Simulation summary

Crystal & Space group & System & measured & Theory & Remark & Result \\
\hline
Ag2CoSiTe4 & I-42m & - & - & PBEsol & - & average volume per atom 27.4 A^3/atom \\
C40 titanium disilicide & P6222 & under biaxial strain of -1% in the (10-10) plane & unstrained TiSi2 (Fddd): volume = 14.14 Å³/atom (diffraction) & HISS & - & average volume per atom 13.4 A^3/atom \\
HfV2N & Cmmm & - & - & BLYP & - & formation energy from the elements -0.85 eV atom⁻¹ \\
RhSi2 & Fm-3m & - & - & HSEsol & - & electronic DOS in a window of about ±0.2 eV centered on the Fermi energy 0.281 states/eV per atom; mean magnitude of the group velocity on the Fermi surface 10.13 10⁵ m/s \\
Mo2RuNiSi2 & F-43m & - & - & PBEsol & - & average volume per atom 15.0 A^3/atom \\
Ru7Ge4 & Imm2 & - & - & PBEsol & - & average volume per atom 14.1 A^3/atom \\
Li3AgSc4Se8 & P-3m1 & - & - & mBEEF & - & m_e* 0.60 m_0 \\
Ti2Cr2AlC3 & P63/mmc & - & - & PBEsol+DMFT & - & calculated VBM–CBM gap 0.00 eV \\
CoZn8 & P-62m & - & - & PET-OMat-S (machine-learned potential) & - & C44 13.74 GPa; Poisson's ratio ν_H in the Hill approximation 0.370; polycrystalline longitudinal sound velocity 3.748 km/s; polycrystalline transverse sound velocity 1.704 km/s; θ_D from elastic constants 235.0 K \\
PdCu2Cd2 & R-3m & - & - & r²SCAN+D3(BJ) & - & formation energy from the elements -0.08 eV atom⁻¹ \\
Ta2TiSiC4 & P3m1 & +2% biaxial strain parallel to (10-10), zero out-of-plane strain & - & HSE06 & - & electronic DOS in a window of about ±0.2 eV centered on the Fermi energy 0.407 states/eV per atom; strain energy per atom 14.21 meV atom⁻¹; mean in-plane normal stress in the tension-positive convention 8.604 GPa \\
Ti2RuSi2 & P4/mbm & under uniaxial strain of -2.4% in the [100] direction & - & HSE06 & - & electronic DOS in a window of about ±0.2 eV centered on the Fermi energy 0.303 states/eV per atom \\
CoNiAgCu & Pmm2 & +1% strain along the [001] axis, no transverse cell relaxation & - & PBEsol & - & electronic DOS in a window of about ±0.2 eV centered on the Fermi energy 1.149 states/eV per atom; mean magnitude of the group velocity on the Fermi surface 2.395 10⁵ m/s; spin polarization around the Fermi energy -65.29 %; max. atomic spin moment m_s 1.668 Bohr magnetons; orbital magnetic moment μ_L of the most magnetic species 0.121 Bohr magnetons; strain energy per atom 0.890 meV atom⁻¹ \\
BiIn2FeO6 & R3 & - & - & MACE-MPA-0 (machine-learned potential) & not the ground state & min. optical phonon freq. at Γ (imag. as negative) 102.2 cm⁻¹ \\
Pd5Ni & P-62m & - & - & HSE06 & - & calculated VBM–CBM gap 0.00 eV \\
CoV & Pm-3m & under uniaxial strain of +0.5% in the [110] direction & - & LAK & - & average volume per atom 12.8 A^3/atom \\
V2CrRh9 & P4/mmm & on the lattice of V2CrCo9 & - & PBEsol & - & C13 644.9 GPa; C33 1124 GPa; C44 478.6 GPa; max. atomic spin moment m_s 0.630 Bohr magnetons; Poisson's ratio ν_H in the Hill approximation 0.304; polycrystalline longitudinal sound velocity 9.430 km/s \\
C5H10N2Te2 & C2/c & - & - & r²SCAN+D3(BJ) & - & formation energy from the elements 0.02 eV atom⁻¹ \\
Sb6S2Se2Te5 & C2/m & - & - & rev-vdW-DF2 & - & average volume per atom 30.1 A^3/atom \\
Cd2Mn2SSe3 & P1 & under uniaxial strain of -1.2% in the [001] direction & - & PBEsol & - & max. atomic spin moment m_s 4.123 Bohr magnetons; strain energy per atom 0.476 meV atom⁻¹; uniaxial stress (+ tensile, − compressive) -0.486 GPa \\
HfTiSSe2Te & Pm & - & - & MS2 & doubtful: the cell's symmetry or starting geometry may have kept it from a lower structure & electronic DOS in a window of about ±0.2 eV centered on the Fermi energy 0.173 states/eV per atom \\
C5H5BrClN & Pca21 & - & - & rVV10 & without LO-TO splitting & highest Γ-point phonon frequency 3151 cm⁻¹ \\
Pb2Sn4Se5Te & P3m1 & - & - & GW (G0W0 from HSE06) & - & calculated lowest direct band-gap energy E_dir 0.369 eV \\
Ca3SiO & Pnma & at 3 GPa & - & HSE06 & - & maximum first-shell bond length around silicon 3.498 Å; ΔV/V_0 -4.242 % \\
Mg3Cd2HgTe6 & Cm & +3% strain along the [100] axis, no transverse cell relaxation & - & HSE06 & - & calculated lowest direct band-gap energy E_dir 1.657 eV; strain energy per atom 5.405 meV atom⁻¹; uniaxial stress (+ tensile, − compressive) 1.717 GPa \\
Na3PuO4 & Fmmm & +3.6% biaxial strain parallel to (001), zero out-of-plane strain & - & PBE0 & - & max. atomic spin moment m_s 2.751 Bohr magnetons; strain energy per atom 15.61 meV atom⁻¹; mean in-plane normal stress in the tension-positive convention 4.888 GPa \\
U2NiCdSn2 & P-6m2 & - & - & AM05 & - & total magnetic moment per atom 0.72 Bohr magnetons per atom \\
sodium antimonate (NaSbO3) & Cmcm & - & NaSbO3 (R-3): volume = 12.92 Å³/atom (diffraction) & r²SCAN & - & average volume per atom 11.4 A^3/atom \\
CH4As2O & P-421m & at 3 GPa & - & optB88-vdW & - & calculated VBM–CBM gap 0.98 eV \\
Sr8SnPbO12 & R-3 & - & - & SCAN+rVV10 & - & energy at which optical absorption first reaches 10 per micrometre 3.452 eV; reflectivity at 589 nm 12.02 %; index of refraction n for 589 nm light 2.061; extinction coefficient κ (λ = 589 nm) 0.000; index of refraction n for 193 nm light 2.029; extinction coefficient κ (λ = 193 nm) 0.952 \\
VRh2Ga & I4/mmm & - & - & PBEsol & - & calculated VBM–CBM gap 0.00 eV \\
Na2InH5 & P4/mmm & - & - & r²SCAN & doubtful: the cell is unstable against strain in DFT & C11 40.32 GPa; C12 0.68 GPa; C13 8.49 GPa; C33 79.34 GPa; C44 -10.46 GPa \\